monoclinic Hg3ZnS2Se2 in C2 / r2SCAN / mean atomic volume: 25.9 Å^3/atom
chalcopyrite InAgTe2 / PBEsol / mean atomic volume: 33.0 Å^3/atom; vs lab value: volume = 33.02 Å³/atom (diffraction)
monoclinic Ga2InP2As in Cm / PBEsol / mean atomic volume: 22.6 Å^3/atom
orthorhombic Zn2AuLaGe in Imm2 / PBEsol / mean atomic volume: 19.4 Å^3/atom
monoclinic Pd6Mg4SbAs in C2/m / HSE06 / mean atomic volume: 16.1 Å^3/atom
orthorhombic AlGa3N2Sb2 in Cmm2 / HSE06 / mean atomic volume: 18.5 Å^3/atom
Cd3Be2S4Se in R3m / MACE-MPA-0 (machine-learned potential) / mean atomic volume: 21.8 Å^3/atom
cubic InZn2Sr in F-43m / r2SCAN / mean atomic volume: 23.0 Å^3/atom